Au5Sn in R32 was studied in r²SCAN, where its lattice parameter a (hexagonal setting) equals 5.135 angstrom and its lattice parameter c (hexagonal setting) equals 14.495 angstrom.

the 8-formula-unit anatase TiO₂ cell containing 1 substitutional Lu_Ti and 1 interstitial H_i (lowest-energy configuration found, zero stress, space group Cm, ideal anatase axes with a ≤ b) was studied in PBEsol (remark: not checked against measurements), where its a-axis lattice constant equals 3.779 angstrom, its cell length b equals 3.808 angstrom, its c-axis lattice constant equals 9.906 angstrom, its Vf.u. equals 35.63 Å³ and its largest deviation of α, β or γ from 90° equals 0.3 degrees.

Ge-doped layered hexagonal Al₀.₆₇Sc₀.₃₃N with charge-compensating cation vacancies (Ge on 6.25%, vacancies on 2.08% of cation sites), layers held flat (fully relaxed, single Al₂₈Sc₁₆Ge₃N₄₈ SQS) was studied in PBEsol (remark: not checked against measurements), where its a-axis lattice constant equals 3.442 angstrom and its c-axis lattice parameter equals 4.285 angstrom.

the polar Pca2₁ phase of Hf₀.₇₅Zr₀.₂₅O₂ with 12.5 cat.% Al and compensating vacancies on 3.12% of O sites (fully relaxed, single Hf₂₁Zr₇Al₄O₆₂ SQS) was studied in r2SCAN+rVV10 (remark: not checked against measurements), where its a-axis lattice constant equals 5.259 angstrom, its b-axis length equals 4.982 angstrom and its c-axis lattice parameter equals 5.038 angstrom.

Within LDA, anatase TiO2 ((001) film at -0.5% biaxial strain, space group I41/amd, the ideal anatase cell's axes a ≤ b) (remark: not checked against measurements) is found to have an a-axis lattice constant of 3.724 angstrom, a cell length b of 3.724 angstrom, a c-axis lattice constant of 9.537 angstrom and a Vf.u. of 33.06 Å³.

D022 niobium trialuminide was studied in PBEsol, where its cell parameter a equals 3.823 angstrom and its c-axis lattice parameter equals 8.568 angstrom. As measured, it has a = 3.845, c = 8.601 Å (diffraction).

Si-substituted polar orthorhombic ZrO₂ (6.25% of cation sites) with plane-by-plane dopant filling of adjacent cation planes normal to the Pca2_1 c axis (Zr₃₀Si₂O₆₄ supercell, zero stress) was studied in PBEsol (remark: not checked against measurements), where its a-axis lattice constant equals 5.285 angstrom, its b-axis length equals 5.029 angstrom and its c-axis lattice parameter equals 5.052 angstrom.

Within PBEsol, wurtzite ZnO with Li on 16.7% of the cation sites and Al on 16.7% of the cation sites (stress-free, one quasi-random Zn32Li8Al8O48 cell) (remark: not checked against measurements) is found to have an a-axis lattice constant of 3.190 angstrom and a c-axis lattice parameter of 5.104 angstrom.

Within r²SCAN, gamma-TiAl in P4/mmm is found to have a cell parameter a of 2.8119 angstrom and a c-axis lattice parameter of 4.0631 angstrom. Experimentally, TiAl (tetragonal P4/mmm) has a = 2.826, c = 4.074 Å (phase in multiphase Dy-doped Ti-Al alloy, XRD Rietveld refinement).

Within r²SCAN, polar orthorhombic (Pca21) HfO₂ with 25% Zr on the cation sites, the dopants filling adjacent cation planes in turn, normal to the b axis (Hf₂₄Zr₈O₆₄ supercell, zero stress) is found to have an a-axis lattice constant of 5.256 angstrom, a b-axis length of 5.040 angstrom and a c-axis lattice parameter of 5.069 angstrom.

wurtzite GaN alloyed with In at 41.7% of the cation sites (fully relaxed, single Ga₂₈In₂₀N₄₈ SQS) was studied in HSE06 (remark: not checked against measurements), where its a-axis lattice constant equals 3.330 angstrom and its c-axis lattice parameter equals 5.395 angstrom.

Ga₂LiPd in Fm3̄m, No. 225 was studied in r²SCAN, where its cell parameter a equals 6.107 angstrom. Measurements on it find a = 6.055 Å (diffraction).

ScAuAl in P-62c was studied in r²SCAN, where its cell parameter a equals 7.210 angstrom and its c-axis lattice parameter equals 7.352 angstrom. In the lab, it shows a = 7.229, c = 7.242 Å (single crystal, 295 K, single-crystal X-ray diffraction).

Mg/Ti co-substituted AlN in the layered hexagonal phase, kept flat, with cation-site fractions of 25% and 25%, respectively (fully relaxed, single Al₂₄Mg₁₂Ti₁₂N₄₈ SQS) was studied in r2SCAN+rVV10 (remark: not checked against measurements), where its a-axis lattice constant equals 3.406 angstrom and its c-axis lattice parameter equals 4.206 angstrom.

zinc blende Al0.67Sc0.33N with Lu on 2.08% of the cation sites (stress-free, one quasi-random Al31Sc16LuN48 cell) was studied in PBEsol (remark: not checked against measurements), where its a-axis lattice constant equals 4.547 angstrom.

Al3Ni in Pnma was studied in r²SCAN, where its cell parameter a equals 6.5829 angstrom, its b-axis length equals 7.3076 angstrom and its c-axis lattice parameter equals 4.7676 angstrom. When it is measured, a = 6.61 Å (ε, oP16, on the paper's own axes).

Cu3Au-type Ir₃Ta was studied in RPBE, where its cell parameter a equals 3.940 angstrom. In the lab, Ir3Ta (Pm-3m) shows a = 3.886 Å (diffraction).

Within r2SCAN+rVV10, polar orthorhombic (Pca21) HfO2 with Nd on 6.25% of the cation sites and compensating vacancies on 1.56% of the O sites (stress-free, one quasi-random Hf30Nd2O63 cell) (remark: not checked against measurements) is found to have an a-axis lattice constant of 5.258 angstrom, a b-axis length of 5.041 angstrom and a c-axis lattice parameter of 5.082 angstrom.

wurtzite ZnO with Mg on 50% of the cation sites ((0001) film at +2% biaxial strain, one quasi-random Zn24Mg24O48 cell) was studied in LDA (remark: not checked against measurements), where its a-axis lattice constant equals 3.280 angstrom and its c-axis lattice parameter equals 4.953 angstrom.

rutile TiO2 with 2 Al for Ti and 1 Mo for Ti in 8 formula units (lowest arrangement found, stress-free, space group Imm2, the ideal rutile cell's axes a ≤ b) was studied in LDA (remark: not checked against measurements), where its a-axis lattice constant equals 4.523 angstrom, its cell length b equals 4.523 angstrom, its c-axis lattice constant equals 2.907 angstrom, its Vf.u. equals 29.74 Å³ and its largest deviation of α, β or γ from 90° equals 1.1 degrees.

Within PBEsol, the Ruddlesden–Popper (RP) compound Sr₃Ti₂O₇ (film with +0.5% equibiaxial strain in the (001) plane, I4/mmm symmetry, Ruddlesden-Popper prototype cell axes, a ≤ b) (remark: not checked against measurements) is found to have an a-axis lattice constant of 3.906 angstrom, a cell length b of 3.906 angstrom, a c-axis lattice constant of 20.156 angstrom, a Vf.u. of 153.74 Å³ and an average bond angle at anions shared by neighboring octahedra of 178.5 degrees.

CuTi₂ in I4/mmm, No. 139 was studied in r²SCAN, where its cell parameter a equals 2.922 angstrom and its c-axis lattice parameter equals 10.685 angstrom. Experiment gives CuTi2 (I4/mmm) a = 2.943 Å (MoSi2 type).

In- and Nb-codoped o-Hf₀.₅Zr₀.₅O₂ (Pca2₁), In at 12.5% and Nb at 12.5% of the cation sublattice (fully relaxed, single Hf₁₂Zr₁₂In₄Nb₄O₆₄ SQS) was studied in r2SCAN+rVV10 (remark: not checked against measurements), where its a-axis lattice constant equals 5.255 angstrom, its b-axis length equals 5.024 angstrom and its c-axis lattice parameter equals 5.063 angstrom.

Within PBEsol, Zn/Ti co-substituted GaN in the layered hexagonal phase, kept flat, with cation-site fractions of 8.33% and 8.33%, respectively (fully relaxed, single Ga₄₀Zn₄Ti₄N₄₈ SQS) (remark: not checked against measurements) is found to have an a-axis lattice constant of 3.323 angstrom and a c-axis lattice parameter of 4.687 angstrom.